Formula	Symmetry	System	Functional	Remark	Result	measured
HfO2	P42/nmc	(100) surface, 5.3 Å film	PBE0@PBE	-	computed minimum direct energy gap 4.826 eV	bulk HfO2 (monoclinic, P21/c): smallest direct gap = 5.61 eV (powder, 300 K, diffuse reflectance)
tetragonal BiIn	P4/nmm	-	DFT-PBEsol	-	density of electronic states g(E) within roughly 0.4 eV on either side of the Fermi level 0.341 states/eV per atom	-
tetragonal Ti$_{2}$SrBaO$_{6}$	I4mm	-	PBE+U	-	volume per atom 12.8 Å³/atom	-
rhombohedral In$_{2}$PAs	R3m	neutral As vacancy (site 2 of 2), 32-atom cell, chemical potentials of the pure elements	PET-OMat-S (machine-learned potential)	-	defect formation enthalpy ΔH$_{f}$ 2.10 eV	-
rhombohedral GeCr$_{2}$SiSe$_{6}$	R3	-	DFT (r2SCAN)	-	magnetic moment per atom 0.60 μB per atom	-
tetragonal SiS$_{2}$ (110)	-	13.6 Å thick layer	PET-MAD-S 1.6 (machine-learned potential)	-	E$_{surf}$ 0.66 J/m²	-
trigonal Co$_{2}$Mn (0001)	P$\bar{3}$m1	5.9 Å thick layer	DFT (LDA)	doubtful	E$_{surf}$ 2.71 J/m²	-
rhombohedral Sn$_{2}$GeSi	R3m	-	DFT (r2SCAN)	-	density of electronic states g(E) within roughly 0.2 eV on either side of the Fermi level 0.154 states/eV per atom; average band velocity magnitude at E$_{F}$ 4.880 10⁵ m/s	-
tetragonal YOCl (101)	P4/nmm	13.2 Å thick layer	DFT (LDA)	-	average distance from each atom to its closest neighbor 2.386 angstrom; vertical distance between the film's topmost and bottommost nuclei 14.28 angstrom; shortest interatomic distance d$_{min}$ 2.104 angstrom	-
tetragonal Rb$_{4}$HCl$_{3}$	P4/mmm	-	DFT-PBE	doubtful: it includes the strain energy of another functional's geometry	formation enthalpy -1.54 eV atom⁻¹	-
MgScAlO4	R3m	(11-20) surface, 6.5 Å film	DFT (r2SCAN)	-	ionisation energy 6.05 eV	-
monoclinic In$_{5}$PAs$_{4}$	Cm	substitutional Zn impurity at the In site (site 1 of 5), 10% Zn doping	DFT (r2SCAN)	-	cell length a 14.07 angstrom; b-axis length 4.242 angstrom; unit-cell edge length c 10.44 angstrom; mean distance between the dopant and its 4 nearest neighbours 2.448 angstrom; volumetric strain based on volume per atom -2.681 %	-
monoclinic YLa$_{5}$O$_{9}$	Cm	substitutional P impurity at the O site (site 1 of 9), 1 out of 18	DFT-PBEsol	-	substitution energy 6.10 eV	-
tetragonal Ti$_{2}$ZrN$_{3}$ (110)	I4/mmm	8.8 Å thick layer	DFT (LDA)	-	density of electronic states g(E) within roughly 0.2 eV on either side of the Fermi level 0.511 states/eV per atom	-
SnMn$_{3}$	-	film, in (0001) orientation,, thickness ≈ 8 Å, Ti substituted for the outermost Mn	DFT-PBEsol	-	magnetic moment per atom 0.46 μB per atom	-
trigonal WSeTe	P$\bar{3}$m1	two-dimensional (2D) nanosheet, 2-layer-thick film	PBE+D3(BJ)	-	electron band mass 0.52 mₑ	-
NbSe2	-	sheet	DFT-PBE	doubtful	density of electronic states g(E) within roughly 0.4 eV on either side of the Fermi level 0.711 states/eV per atom	-
rhombohedral BiSbTe$_{2}$Se	R3m	two-dimensional (2D) nanosheet, 1-layer slab	HSE06@PBE	doubtful	electron affinity (EA) 4.47 eV	-
B4N3P	Cm	(010) surface, 5.5 Å film	DFT (r2SCAN)	doubtful: the cells may differ in a second way, such as a distortion that only some of them made, so their differences needn't come from the stated change	ionisation energy 5.93 eV	-
Ni2AuSn	Fm-3m	(110) surface, 6.5 Å film	DFT-PBEsol	-	work function 4.90 eV	-
15R-SiC	R3m	neutral Si vacancy (site 2 of 5), Si-rich limit, 70-atom supercell	WC	doubtful: it includes the strain energy of another functional's geometry	defect formation enthalpy ΔH$_{f}$ 8.24 eV	-
orthorhombic AlIn$_{3}$Sb$_{3}$As	Pmmm	substitutional Cd impurity at the In site (site 2 of 2), 8.33% Cd doping	DFT-PBE	-	cell length a 4.051 angstrom; b-axis length 5.908 angstrom; unit-cell edge length c 8.854 angstrom; mean distance between the dopant and its 6 nearest neighbours 3.059 angstrom; volumetric strain based on volume per atom -0.111 %	-
Mg2Zn2SSe3	P3m1	P substituting for S, 1 in 4	PBEsol+D3(BJ)	doubtful: the moment doesn't fit the electron count, so bands are partly filled on this k-mesh	total magnetization of the cell 0.757 Bohr magnetons; maximum atom-resolved spin moment 0.166 Bohr magnetons	-
zinc-blende GaN (110)	F$\bar{4}$3m	6.4 Å thick layer	WC	doubtful: it includes the strain energy of another functional's geometry	E$_{surf}$ 1.99 J/m²	-